DFT results

With r2SCAN meta-GGA, we obtain for zinc-blende indium phosphide (+0.75% uniaxial strain along [110]) an orientationally averaged effective hole mass (harmonic average) of 0.164 mₑ, an E_strained − E_unstrained of 0.404 meV/atom and an axial stress under uniaxial loading (tensile positive) of 0.686 GPa. Measurements on unstrained InP (F-43m) find a hole mass of 0.56 m_e (300 K).

With DFT-LDA, we obtain for hexagonal MnNiGe (P63/mmc, #194) (-1% biaxial strain in the (0001) plane) an average DOS within approximately ±0.2 eV of the Fermi level of 0.682 states/eV per atom, a DOS spin polarization near E_F of -12.54 % and a maximum spin magnetic moment on a single atom of 2.484 Bohr magnetons.

With DFT (PBE), we obtain for ilmenite-type potassium metaantimonate a theoretical smallest direct gap of 3.127 eV.

With PET-OMat-S+D3(BJ) (machine-learned potential), we obtain for Bi3InSe3Te3 (R3m) a modulus of rigidity (Hill average) of 12.31 GPa, a VRH Young's modulus of 33.23 GPa, a c11 of 64.09 GPa, a c12 of 32.65 GPa, a c13 of 26.19 GPa and a c33 of 42.95 GPa.

Calculations on AgAuSn6Bi2 (C2) with r2SCAN+rVV10 yield an E_f of 0.08 eV/atom.

Calculations on monoclinic ordered In0.5Al0.5As0.5Sb0.25P0.25 (Pm, #6) (+2% biaxial strain in the (100) plane) with PET-OMAD-S+D3(BJ) (machine-learned potential) yield a mean atomic volume of 25.8 Å³/atom.

With DFT (PBEsol), we obtain for Pb2ZrSnO6 (Pmm2) (+1.2% biaxial strain in the (010) plane) a mean atomic volume of 14.3 Å³/atom.

With PET-OMat-S+D3(BJ) (machine-learned potential), we obtain for trigonal BaMg2P2 (P-3m1, #164) (+2.25% biaxial strain in the (0001) plane) a mean atomic volume of 25.2 Å³/atom.

With MACE-MPA-0+D3(BJ) (machine-learned potential), we obtain for monoclinic HfTi2SiO8 (Pm, #6) (+3% uniaxial strain along [010]) an E_strained − E_unstrained of 8.831 meV/atom and an axial stress under uniaxial loading (tensile positive) of 9.070 GPa.

Calculations on TiZrO4 (Cmmm) with DFT (PBE) (remark: without LO-TO splitting) yield a highest Γ-point phonon frequency of 761 cm⁻¹. As measured, TiZrO4 (alloy, Pbcn) has a highest zone-centre phonon of 799 cm⁻¹ (Raman spectroscopy).

With DFT-LDA, we obtain for tetragonal YBaCuFeO5 (P4mm, #99) (+3% uniaxial strain along [001]) (remark: doubtful) an average DOS within approximately ±0.2 eV of the Fermi level of 0.369 states/eV per atom.

Calculations on FeCo (Pm-3m) (on the lattice of FePd) with DFT (PBE) yield a net spin moment of 2.40 μ_B/atom. When unstrained FeCo (CuZn type, Pm-3m) is measured, the saturation moment per atom is 2.35 μB (0 K, ordered state).

With DFT-LDA, we obtain for monoclinic ordered Hf0.25Ti0.75O2 (P2/m, #10) (remark: doubtful: it includes the strain energy of another functional's geometry) an E_f of -3.47 eV/atom.

Calculations on In4Ga4SSe7 (P3m1) with PET-OMAD-S+D3(BJ) (machine-learned potential) (remark: without LO-TO splitting) yield a highest Γ-point phonon frequency of 296 cm⁻¹.

Calculations on Cs2HgGeBr6 (P4/mmm) with DFT (PBEsol) yield an E_f of -1.23 eV/atom.

With TPSS, we obtain for R8 germanium (R-3, #148) (remark: doubtful) an average DOS within approximately ±0.2 eV of the Fermi level of 0.108 states/eV per atom.